Computed values

gamma''-NbNi3 [I4/mmm], -1% uniaxial strain along [001] by PET-OMat-S (machine-learned potential) → volume per atom 12.4 Å³/atom; vs measured: unstrained NbNi3 (I4/mmm): volume = 12.14 Å³/atom (diffraction)
Mg4ZnSe5 [R3m], +1.5% uniaxial strain along [1-100] by GGA-PBEsol → volume per atom 25.5 Å³/atom